At the GGA-PBEsol level, Sc2GaAl3N6 (No. 8) (+1% uniaxial strain along [100], other dimensions held) shows a mean nearest-neighbour (NN) spacing of 2.069 Å, a minimum first-shell coordination distance d_min of Sc of 2.136 Å and a longest Sc bond length in the first coordination shell of 2.259 Å.
According to GGA-PBE, KLaHf2O6 (No. 123) has a B0 of 165 GPa.
According to PET-OMAD-S (machine-learned potential), Cd3HgSe4 (P3m1) has a lowest zone-center optical phonon frequency (negative if imaginary) of 21.06 cm^-1.
According to GGA-PBEsol, ordered Zr0.5Ti0.5Si0.5Ge0.5 (No. 47) has a volume of 16.8 Å^3/atom.
At the PET-OMat-S (machine-learned potential) level, B2 TmCd shows an E_form of -0.32 eV per atom.
According to MS2, ordered W0.25Mo0.75STe (No. 6) has a harmonic mean of the directional hole effective masses of 1.256 mₑ.
At the GW (G0W0 from PBE) level, PbTiO3 (No. 160) shows a calculated band gap of 3.66 eV.
Measurements on unstrained BaCd2P2 (P-3m1) find a band gap of 1.46 eV (powder, photoluminescence). At the PBE0 level, BaCd2P2 (No. 164) (+1% biaxial strain in the (11-20) plane, other dimensions held) shows a calculated minimum direct band gap of 1.803 eV.
At the PBE+D3(BJ) level, Ag4ClI3 (P3m1) (+2% uniaxial strain along [11-20], other dimensions held) shows a harmonic mean of the directional hole effective masses of 0.659 mₑ, a total energy per atom referenced to zero strain of 1.035 meV/atom and a uniaxial stress (+ tensile, − compressive) of 0.606 GPa.
Experimentally, unstrained C (Fd-3m) has a volume of 5.67 Å³/atom (323 K, diffraction). According to PET-MAD-S 1.6 (machine-learned potential), cubic diamond (C) (+0.5% biaxial strain in the (001) plane) has a volume of 5.7 Å^3/atom.
According to PET-OMat-S (machine-learned potential), C54 TiSi2 (+1% uniaxial strain along [001]) has a total energy per atom referenced to zero strain of 1.431 meV/atom and a uniaxial stress (+ tensile, − compressive) of 3.241 GPa.
According to r²SCAN, Pb3ZrTi2O9 (No. 25) (+2% biaxial strain in the (100) plane) has an a of 3.920 Å, a cell parameter along the b axis of 12.07 Å, a volumetric mass density of 7.588 g/cm^3, a mean nearest-neighbour (NN) spacing of 2.026 Å, a minimum first-shell coordination distance d_min of Pb of 2.490 Å and a longest Pb bond length in the first coordination shell of 2.925 Å.
At the HSE level, ordered Mg0.5Cd0.5S0.5Te0.5 (No. 156) (+3% biaxial strain in the (0001) plane) shows a calculated band gap of 1.55 eV.
At the PW91 level, Cd3SSe2 (No. 9) shows a calculated band gap of 0.59 eV.
According to GGA-PBEsol, NaSnS2 (No. 166) has a D(E) averaged from about 0.4 eV below to about 0.4 eV above EF of 0.437 states/eV per atom.
At the PBE+U level, Mn2Cu5O6 (P-31m) shows a maximum local spin moment of 4.070 μB.